Computed values

In3PAsSb [Imm2] was studied in PBE, where its volume equals 30.7 Å³ per atom.

ordered Zr0.5Ti0.5Ge [No. 38] was studied in PBE, where its volume equals 17.8 Å³ per atom.

In experiments on GeO2 (P3121), the volume is 13.54 Å³/atom (298 K, diffraction). α-quartz germanium(IV) oxide was studied in r2SCAN, where its volume equals 13.6 Å³ per atom.

In experiments on Ge (Fd-3m), the volume is 22.63 Å³/atom (298 K, diffraction). Within LDA, α-germanium is found to have a volume of 22.3 Å³ per atom.

In experiments on MnB (Pnma), the volume is 8.58 Å³/atom (diffraction). FeB-type manganese monoboride [No. 62] was studied in PBEsol, where its volume equals 8.1 Å³ per atom.

Within PET-MAD-S 1.6 (machine-learned potential), HfTa2C3 [No. 71] is found to have a volume of 11.5 Å³ per atom.

HgInAlO4 [No. 8] was studied in PBE, where its volume equals 12.9 Å³ per atom.

LiAgF2 [I-42d] was studied in PBE, where its volume equals 13.8 Å³ per atom.

When TiO2 (P42/mnm) is measured, the volume is 10.38 Å³/atom (diffraction). Within PBE, TiO2 (titanium(IV) oxide) [No. 62] is found to have a volume of 17.0 Å³ per atom.

MgMn6Ga3As3 [No. 187] was studied in PET-OMat-S (machine-learned potential), where its volume equals 14.3 Å³ per atom.

Measurements on MoP (P-6m2) find a volume of 14.35 Å³/atom (diffraction). Within PBE, hexagonal molybdenum monophosphide is found to have a volume of 14.5 Å³ per atom.

In3Ga2P4As [No. 160] was studied in PET-OMAD-S (machine-learned potential), where its volume equals 23.8 Å³ per atom.